{"compound": "rhombohedral Al₇P₂As₃Sb₂", "space_group": "R3m, no. 160", "system": "(101̄0) biaxial strain, ε = -1.5%", "method": "PBE0-1/3", "calculated bandgap [eV]": 1.87}
{"compound": "orthorhombic V₃C₂N", "space_group": "Immm, no. 71", "system": "(001) biaxial strain, ε = +0.5%", "method": "MACE-MPA-0 (machine-learned potential)", "softest optical mode frequency at q = 0 (negative if unstable) [cm⁻¹]": 130.9}
{"compound": "Fe4Si3Ge", "space_group": "Im-3m", "method": "PET-OMat-S (machine-learned potential)", "formation energy per atom [eV per atom]": -0.34}
{"compound": "SiP", "space_group": "R-3m", "system": "at 4.5 GPa", "method": "HSE06+D3(BJ)", "volume per atom [A^3/atom]": 17.8, "expt.": "SiP (Cmc21) at ambient pressure: volume = 20.64 Å³/atom (293 K, diffraction)"}